DFT results

PBEsol predicts that the (001) facet of marcasite iron ditelluride (11.5 Å thick film) (remark: doubtful) has a surface energy of 1.2 J/m².

HSE03 gives a 2D sheet of Hf$_{2}$S$_{3}$Se an ionization potential of 6.5 eV.

PBEsol gives the (010) facet of PdSSe in Pca2$_{1}$, orthorhombic (11.4 Å thick film) a surface energy of 0.9 J/m².

PBEsol gives the (110) facet of zinc-blende gallium phosphide (3.9 Å thick film) a surface energy of 0.7 J/m². Measurements on it find a surface energy of 1.9 J/m² (zinc-blende, (110) face).

PBEsol predicts that the (110) facet of AlPt in P4/mmm, tetragonal (9.1 Å thick film) (remark: doubtful: it includes the strain energy of another functional's geometry) has a surface energy of 1.1 J/m².

HSE06@PBE predicts that the (110) facet of zinc-blende boron phosphide in F$\bar{4}$3m, cubic (8.0 Å thick film) has a calculated band gap of 1.4 eV. In the lab, bulk BP (F-43m) shows a band gap of 2.0 eV (300 K).

PBEsol predicts that the (010) facet of NbP$_{2}$Ta in Pc, monoclinic (4.7 Å thick film) has a surface energy of 2.3 J/m².

PBE gives a neutral Si vacancy defect (Vac$_{\mathrm{Si}}$) (next to 1 Ge, 1 Si and 2 Sn) in Ge$_{3}$Si$_{4}$Sn in P1, triclinic (periodic cell with 32 atoms) a mean outward shift of the defect site's first shell of neighbours of -0.305 Å and a largest shift of a host atom of 0.483 Å.